{"formula": "wurtzite BN", "case": "+0.8% (11-20) biaxial strain", "expt.": "unstrained BN (F-43m): volume = 5.91 Å³/atom (diffraction)", "xc": "PET-OMat-S (machine-learned potential)", "volume [Å³/atom]": 6.0}
{"formula": "Li3As", "sg": "#225", "xc": "PBE0", "theoretical band gap E_g [eV]": 2.51}
{"formula": "rock-salt MgS", "sg": "#225", "xc": "PBEsol+D3", "hole effective mass (harmonic mean over directions) [m₀]": 0.485}
{"formula": "CaLi", "sg": "#221", "xc": "DFT (r2SCAN)", "elastic Debye temperature θ_D [K]": 276.3}
{"formula": "Li2CuAs", "sg": "P63/mmc", "xc": "DFT (PBEsol)", "ΔH_f [eV atom⁻¹]": -0.52}
{"formula": "Al2BAs3", "sg": "I-4m2", "xc": "DFT (PBEsol)", "remark": "without LO-TO splitting", "ω_max(Γ) [cm-1]": 582}
{"formula": "MgAlSi", "sg": "#129", "xc": "DFT (r2SCAN)", "ΔH_f [eV atom⁻¹]": 0.00}
{"formula": "rock-salt CaS", "sg": "Fm-3m", "xc": "DFT (PBEsol)", "second-order elastic constant C44 [GPa]": 33.95, "Poisson's ratio (Voigt–Reuss–Hill average)": 0.222, "longitudinal wave speed c_L in a polycrystal [km/s]": 6.632, "transverse wave speed c_T in a polycrystalline solid [km/s]": 3.963, "elastic Debye temperature θ_D [K]": 463.7}
{"formula": "GaAl3N4", "sg": "#115", "xc": "DFT (PBEsol)", "remark": "without LO-TO splitting", "ω_max(Γ) [cm-1]": 815}
{"formula": "SrCaZnN2", "sg": "Cmcm", "xc": "DFT (PBEsol)", "remark": "doubtful", "ε_∞ (isotropic average)": 6.503, "n_∞ (orientational average)": 2.550}
{"formula": "MgO", "sg": "Fm-3m", "case": "+1.12% shear strain between [001] and [110]", "expt.": "unstrained MgO (Fm-3m): Debye temperature = 946 K (calorimetric, low-temperature limit); unstrained MgO (periclase, Fm-3m): longitudinal speed of sound = 9.661 km/s (polycrystal, 298 K, ultrasonic interferometry), transverse speed of sound = 6.041 km/s (298 K, isotropic average from single crystal, ultrasonic interferometry)", "xc": "DFT (PBEsol)", "longitudinal wave speed c_L in a polycrystal [km/s]": 9.523, "transverse wave speed c_T in a polycrystalline solid [km/s]": 5.912, "elastic Debye temperature θ_D [K]": 920.4}
{"formula": "hexagonal WC", "sg": "#187", "expt.": "resistivity = 20 μΩ cm (δ-WC, hexagonal)", "xc": "DFT (r2SCAN)", "ρ(300 K) [μΩ-cm]": 12.8}
{"formula": "NiCuAl2", "sg": "#123", "xc": "DFT (LDA)", "density of states N(E) averaged over approximately E_F ± 0.2 eV [states/eV per atom]": 0.214, "avg. Fermi velocity v_F [10⁵ m/s]": 9.540}
{"formula": "rock-salt BaO", "case": "under 1.5 GPa pressure", "xc": "PET-OMAD-S (machine-learned potential)", "volume [Å³/atom]": 20.5}
{"formula": "Pd2AuAgSn", "sg": "P3m1", "xc": "DFT (r2SCAN)", "ρλ figure of merit for c-axis transport [10⁻¹⁶ Ω m²]": 14.37}
{"formula": "cubic CdTe", "case": "uniaxial strain ∥ [110]: +0.8%", "expt.": "unstrained CdTe (zincblende, F-43m): longitudinal speed of sound = 3.35 km/s, transverse speed of sound = 1.7 km/s (300 K), Debye temperature = 160 K (calorimetric, low-temperature limit)", "xc": "DFT (PBEsol)", "longitudinal wave speed c_L in a polycrystal [km/s]": 3.205, "transverse wave speed c_T in a polycrystalline solid [km/s]": 1.556, "elastic Debye temperature θ_D [K]": 160.2}